Simulation summary

| Formula | Symmetry | Case | measured | Theory | Remark | Formation energy [eV per atom] |
|---|---|---|---|---|---|---|
| ZrTiS4 | P21/m | - | - | GGA-PBEsol | - | -1.43 |
| Al12Ni2Rh6RuIr3 | Fmm2, No. 42 | - | - | optB86b-vdW | doubtful: it includes the strain energy of another functional's geometry | -0.94 |
| WMoHf2O10 | Cm, No. 8 | - | - | r2SCAN+rVV10 | - | -2.76 |
| Sn3SiGeC3 | P3m1, No. 156 | 2D sheet, layer count 1 | - | vdW-DF2 | doubtful: it includes the strain energy of another functional's geometry | 0.58 |
| PbMgSSe | R3m, No. 160 | - | - | GGA-PBE | - | -0.89 |
| ordered Sn0.5Ge0.5Se | P2_1/m, No. 11 | 2D sheet, layer count 1 | - | rev-vdW-DF2 | - | -0.21 |
| tetrataenite (FeNi) | - | - | - | RPBE | doubtful: it includes the strain energy of another functional's geometry | -0.03 |
| Rb2Ca2Cl5Br | Cmmm | - | - | GGA-PBE | doubtful: it includes the strain energy of another functional's geometry | -2.24 |
| Sc2AgNaTe3Se | P4/mmm, No. 123 | - | - | GGA-PBE | - | -0.89 |
| RuWO4 | Cmmm, No. 65 | - | - | GGA-PBE | - | -1.52 |
| BiSrBa | I4/mmm, No. 139 | - | - | GGA-PBEsol | - | -0.76 |
| Al3Ga5N3SbAs4 | P3m1, No. 156 | - | - | SevenNet-0 (machine-learned potential) | - | -0.20 |
| 1T-TiSe2 | - | - | - | SevenNet-0 (machine-learned potential) | doubtful: it includes the strain energy of another functional's geometry | -1.11 |
| Al2RhLi | Fm-3m, No. 225 | - | - | GGA-PBEsol | - | -0.71 |
| ordered Cs0.5Na0.5Au | P4/mmm, No. 123 | - | - | GGA-PBEsol | doubtful: it includes the strain energy of another functional's geometry | -0.14 |
| BPS3O | P1, No. 1 | - | - | GGA-PBEsol | - | -0.75 |
| TiPtNiAl3 | Amm2 | - | - | WC | doubtful: it includes the strain energy of another functional's geometry | -0.65 |
| Cd3Hg2S2Te3 | Cm | - | - | PBE+D3(BJ) | doubtful: it includes the strain energy of another functional's geometry | -0.29 |
| MoSSe | P-3m1, No. 164 | 2D sheet, layer count 1 | - | DFT-LDA | doubtful: it includes the strain energy of another functional's geometry | -0.86 |
| Cu2BiSbS4 | Pmn21 | - | - | GGA-PBEsol | - | -0.31 |
| ordered GaAs0.8Sb0.2 | Imm2, No. 44 | - | - | PET-OMat-S (machine-learned potential) | - | -0.28 |
| BiNa3 | Fm-3m, No. 225 | - | BiNa3 (P63/mmc): formation enthalpy = -180 kJ/mol, or -0.46 eV/atom (powder, experimental enthalpy quoted from thermochemical tables) | MS2 | doubtful: it includes the strain energy of another functional's geometry | -0.37 |
| Mg2SnGeO6 | Cm | - | - | PBE+D3(BJ) | doubtful: it includes the strain energy of another functional's geometry | -2.05 |
| MgZnIn4O8 | F-43m | - | - | r²SCAN | - | -1.94 |